Calculated properties

Task: estimate the r2SCAN+rVV10 result for non-polar orthorhombic (Pbcn) HfO2 with Y on 6.25% of the cation sites, compensating vacancies on 1.56% of the O sites and uncompensated vacancies on 1.56% of the O sites (σ = 0, single SQS configuration, Hf$_{30}$Y$_{2}$O$_{62}$) (remark: not checked against measurements; an electronic state is unsure).
Answer: calculated band gap (counting any defect levels) 1.7 eV

Q: What does r2SCAN + T-matrix and Boltzmann transport give for Mo$_\text{C}$ in C (carbon) in Fd$\bar{3}$m, no. 227 (defect charge -1, spin moment 1 μ$_{B}$, phonon-electron scattering not included) (remark: this method missed its lab check on dopants that give free carriers; leaves out scattering by the defect's spin or reorientation; rough, as it's largely extrapolated to long waves; rough, as its electronic state depends on the k-points; the force constants are rough)?
A: The lattice thermal conductivity (LTC) with 1 × 10^21 defects/cm^3 at T = 300 K is 115 W m⁻¹ K⁻¹.

Q: What does HISS give for Tc on Ga's site in InGaZnO4 in P2/m (with its cations ordered, net spin 1 μB at charge +3 and 2 μB at charge +2) (remark: this method missed its lab check)?
A: The (2+/3+) triple donor level above the valence band is 0.53 eV and the (2+/3+) triple donor level below the conduction band is 3.51 eV.

Task: estimate the RPBE on rescaled rev-vdW-DF2 geometries result for substitutional S on the Ni site 0.7 Å below the Ni-terminated δ-Ni$_{2}$Si(100) surface (axis convention b < a < c, S relaxes away from the substitutional site) (remark: the same calculation in rev-vdW-DF2 missed its lab check on pure metals; the clean slab may be magnetic; run without spin, though it may be magnetic; metastable, as the impurity lies lower away from the site).
Answer: substitution energy with S referenced to gas-phase H$_{2}$S minus H$_{2}$ and Ni to ferromagnetic bulk Ni 0.38 eV

Task: estimate the HISS result for Ta$_\text{i}$ in monoclinic hafnia in P2$_{1}$/c, no. 14 (total magnetic moment 0 μB for q = +1 and 1 μB for q = 0) (remark: a lower electronic state was found; such values missed their lab check).
Answer: Franck–Condon energy E$_{FC}$ in final charge state +1, from the ground-state geometry of initial charge state 0 0.91 eV, dimensionless Huang–Rhys coupling constant S for the defect relaxing in charge state +1 from its charge 0 geometry 33, effective phonon energy ħΩ in charge state +1, along the +1/0 configuration coordinate 21 meV, Franck–Condon energy E$_{FC}$ in final charge state 0, from the ground-state geometry of initial charge state +1 1.39 eV, dimensionless Huang–Rhys coupling constant S for the defect relaxing in charge state 0 from its charge +1 geometry 47 and effective phonon energy ħΩ in charge state 0, along the +1/0 configuration coordinate 25 meV

Task: estimate the transition-state theory on r2SCAN+rVV10 result for the reaction NH2* + aniline → NHPh* + NH3 on a-Si$_{2}$N$_{2}$O with NH$_{2}$, OH and NH surface densities of 1.7, 3.4 and 3.4 nm⁻² (1.18 nm² supercell, gas pressure 10 Pa) (remark: this method missed its lab check on sticking probabilities; a lower path may exist; its edge-sharing tetrahedra may be unusually reactive; one patch of a glass that a learned potential made; the slab has a lower form).
Answer: Arrhenius parameter E$_{a}$ for the rate constant from the adsorbed state at 250 °C 1.51 eV, log10(A / s⁻¹) for the reaction from the adsorbed state at 250 °C 11.4, common logarithm of the forward reaction rate coefficient (per second, from the adsorbed state) at 250 °C -3.2, log10 of the backward rate constant (s⁻¹) at 250 °C -1.8 and log10 of the reaction probability at 250 °C -13.4

Q: What does rev-vdW-DF2 give for the band of the symmetric C-H stretch of CH3 bonded to C (one mode per cell) at the reacting site after the step O-H* + Si(nPr)(OMe)3 → O-Si(nPr)(OMe)2* + MeOH on SiO$_{2}$(101) (α-cristobalite, 4.9 single silanols/nm²) (cell area 1.6 nm²) (remark: not checked against measurements; the product may have lower forms)?
A: The out-of-plane IR intensity per cell is 1.3 km/mol.

Task: estimate the ωB97M-V//ωB97X-D3(BJ) result for the gas-phase dissociative ionization e⁻ + Nb(NtBu)F2 → NbF2 + NtBu⁺ (rearranged) + 2 e⁻ (remark: not checked against measurements).
Answer: 0 K thermochemical limit for the reaction 11.09 eV

Q: What does r2SCAN-D4//ωB97X-D3(BJ) give for gaseous AlH3(C2H4) (name: (ethylene)trihydridoaluminium) (remark: not checked against measurements)?
A: The VIE is 10.06 eV, the IP_ad (cation rearranges during geometry optimization) is 7.49 eV, the EA_ad is 0.95 eV and the vertical electron detachment energy of the anion is 2.14 eV.

Task: estimate the PBEsol result for Al5 cluster on Ru(0001) (lowest-energy isomer identified, without surface reaction) (remark: the same calculation in r2SCAN+rVV10 missed its lab check).
Answer: E$_{b}$/n relative to isolated adatoms (positive = attractive) 0.22 eV, formation energy per atom relative to the bulk metal -0.91 eV, E$_{bind}$ per atom, free-atom reference (positive = stable) 4.72 eV and binding energy relative to separate adsorbed clusters of 3 and 2 atoms (positive if bound) 0.56 eV

Q: What does PBEsol give for wurtzite-type AlN doped with magnesium on 8.33% of the cation sites and oxygen on 8.33% of the anion sites (σ = 0, single SQS configuration, Al$_{44}$Mg$_{4}$N$_{44}$O$_{4}$)?
A: The stiffened longitudinal acoustic velocity along c is 10.45 km s⁻¹.

Q: What does RPBE//rev-vdW-DF2 give for Pd2N in Pnnm (remark: not checked against measurements; counts from a falsely ferromagnetic state of an element; has imaginary modes)?
A: The Δ$_{f}$G at T = 200 °C, harmonic, referenced to Pd(s) + N$_{2}$(g) at p(N$_{2}$) = 1 bar is 0.814 eV atom⁻¹, the Δ$_{f}$G at T = 300 °C, harmonic, referenced to Pd(s) + N$_{2}$(g) at p(N$_{2}$) = 1 bar is 0.831 eV atom⁻¹ and the Δ$_{f}$G at T = 400 °C, harmonic, referenced to Pd(s) + N$_{2}$(g) at p(N$_{2}$) = 1 bar is 0.848 eV atom⁻¹.

Q: What does transition-state theory on rev-vdW-DF2//r2SCAN+rVV10 give for MoOF4 adsorbed on AlN(0001), with NH2 on three in four of the top Al atoms and NH3 on the rest (1.00 nm² cell, gas at 10 Pa) (remark: not checked against measurements; includes a surface proton's move; the polar slab has an unscreened field)?
A: The log10 of the fractional coverage of physisorbed or chemisorbed intact molecules in equilibrium with the gas at 250 °C, not counting reactions is -6.6.

Q: What does ωB97M-V/C-PCM//B3LYP-D4 give for the Al-O bond-breaking step in the wet etch of Al(OH)$_{2}$(H$_{2}$O)-OSi(OH)$_{3}$ (cluster model of Al silicate) by aqueous H$_{2}$O$_{2}$ (O-O bond retained) (pathway with the entering group first bound to the metal, at 1 M etchant with 3 more explicit waters) (remark: this method missed its lab check; the metal has fewer neighbors than in many solids, so may react far more easily than its film; the metal may hold too few waters; ωB97M-V's barriers on metals are below measured ones; forms with a further bridge, which can be much lower, were left out)?
A: The overall free-energy barrier ΔG‡ (25 °C, largest climb from the reactants or any earlier minimum) is 58.6 kJ mol⁻¹ and the base-10 logarithm of the per-bond Eyring rate in s⁻¹ at 25 °C and an etchant concentration of 1 mol L⁻¹ is 2.5.

Q: What does PBE0-D3(BJ) on r2SCAN+rVV10 geometries give for one H2O molecule in H-free a-SiO_xC_y with 9 at.% C (cell composition Si$_{42}$C$_{10}$O$_{64}$) (bottleneck geometry for a single cell: centre to nearest atom of the empty glass 1.54 Å, ring composition 7 Si, 2 C and 5 O, shortest guest–glass separation H···O 1.69 Å) (remark: not checked against measurements; the glass is a bond-switching model; for the intact gas, which may also react with the glass)?
A: The overall permeation barrier along the optimal minimum-energy path (MEP) through the glass, referenced to the isolated gas species is 0.82 eV and the percolation barrier for diffusion through the glass, measured from the deepest site is 1.32 eV.

Task: estimate the transition-state theory on rev-vdW-DF2//r2SCAN+rVV10 result for the reaction O-H* + MoCl5 → O-MoCl4* + HCl at a full inhibitor layer of aniline (bound by aniline + OH* → C6H6N* + H2O; 4.2 per nm²), less one molecule per cell, on Cu$_{2}$O(100) model of the Cu native oxide, with 5.6 bridging OH sites per nm² (1.43 nm² supercell, gas pressure 10 Pa) (remark: not checked against measurements; an unconfirmed saddle; the adsorbed precursor is ionized, so this holds only at about one per cell; with estimated vibrations).
Answer: log10 of the site-normalized net reaction rate in s⁻¹ at 250 °C, with competing channels neglected 1.0, log10 of the site-normalized net reaction rate in s⁻¹ at 400 °C, with competing channels neglected 0.9 and log10 of the site-normalized net reaction rate in s⁻¹ at 550 °C, with competing channels neglected 0.6

Task: estimate the binary-encounter-Bethe (BEB) theory on Hartree-Fock orbitals with an ωB97M-V threshold result for gaseous RuHF2 (name: difluorohydridoruthenium) (remark: not checked against measurements; Hartree-Fock's electronic state may differ from DFT's).
Answer: total electron ionization cross section at 100 eV 6.53 Å², total electron ionization cross section at 200 eV 5.88 Å², total electron ionization cross section at 500 eV 3.83 Å² and total electron ionization cross section at 1000 eV 2.43 Å²

Q: What does LDA on r2SCAN+rVV10 geometries give for an isolated slab with 8 metal-atom layers built from bulk ferroelectric Pca21 ZrO$_{2}$ in the (001) orientation (polar c axis, 2 O replaced by 2 F apiece on each surface per 27 Å² cell, faces labeled by the as-cut polarization) (remark: not checked against measurements)?
A: The ΔE$_{bulk}$ of the parent phase relative to the m-phase (P21/c) is 40.1 meV per cation.

Q: What does r2SCAN give for CaGa$_{2}$ in P6$_{3}$/mmc, no. 194?
A: The lattice constant a is 4.444 Å and the c is 7.363 Å.
In experiments on it, a = 4.471, c = 7.392 Å (Guinier powder XRD).

Task: estimate the ωB97M-V/C-PCM//B3LYP-D4 result for the aqueous cleavage of the Y-O bond of Y(OH)2(H2O)-OSi(OH)3 (a cluster model of a silicate of Y) by OH⁻ (3 further explicit waters, etchant at 1 mol/L, hydrolysis) (remark: this method missed its lab check; the metal has fewer neighbors than in many solids, so may react far more easily than its film; the metal may hold too few waters; ωB97M-V's barriers on metals are below measured ones; forms with a further bridge, which can be much lower, were left out).
Answer: overall free-energy barrier ΔG‡ (25 °C, largest climb from the reactants or any earlier minimum) 53.0 kJ mol⁻¹ and base-10 logarithm of the per-bond Eyring rate in s⁻¹ at 25 °C and an etchant concentration of 1 mol L⁻¹ 3.5

Task: estimate the r2SCAN+rVV10 result for La,Ta:Hf$_{0.5}$Zr$_{0.5}$O$_{2}$, orthorhombic Pbcn, 3.12% La + 3.12% Ta on cation sites (σ = 0, single SQS configuration, Hf$_{15}$Zr$_{15}$LaTaO$_{64}$) (remark: not checked against measurements).
Answer: E − E_Pca2_1 72.4 meV per formula unit

Task: estimate the r2SCAN with semicore states result for an O atom (bonded to 3 In at 2.08 to 2.11 Å) in amorphous In$_{2}$O$_{3}$ (a-In$_{2}$O$_{3}$) (no defects, quench #1) (remark: such values missed their lab check; a learned potential made the glass).
Answer: ¹⁷O quadrupole coupling C_Q (eQV_zz/h) 4.51 MHz

Task: estimate the RPBE result for diffusion of Ag-site Ti via Ag vacancies in Ag (elemental silver) (path: the lowest for long-range travel).
Answer: migration barrier 0.72 eV

Q: What does r2SCAN-D4/SMD//B3LYP-D4 give for the aqueous cleavage of the Hf-O bond of Hf(OH)3-OAl(OH)2(H2O) (a cluster model of doped or mixed HfO2) by H2O2 (keeping its O-O bond) (pathway with the entering group first bound to the metal, at 1 M etchant with 3 more explicit waters) (remark: this method missed its lab check; includes the metal's uptake of water; the metal may hold too few waters; forms with a further bridge, which can be much lower, were left out)?
A: The free energy of the pre-reaction complex with respect to the isolated reactants at 25 °C is -82.4 kJ mol⁻¹, the G$_{rel}$ of the 1st TS (forming Hf–O bond, 25 °C, zero at separated reactants) is -37.8 kJ mol⁻¹, the free energy of intermediate 1 (bond not yet cleaved, new ligand other than water bound to the metal) at 25 °C with respect to the separated reactants is -70.3 kJ mol⁻¹, the ΔG of TS2 vs. separated reactants (H transfer, 25 °C) is -63.1 kJ mol⁻¹, the relative Gibbs energy ΔG of INT2 (bond uncleaved, incoming non-water group bound to the metal, 25 °C, separated reactants as zero) is -97.1 kJ mol⁻¹ and the Gibbs free energy of the third transition state (Hf–O bond formation with 3 H transfers) relative to the separated reactants at 25 °C is -79.9 kJ mol⁻¹.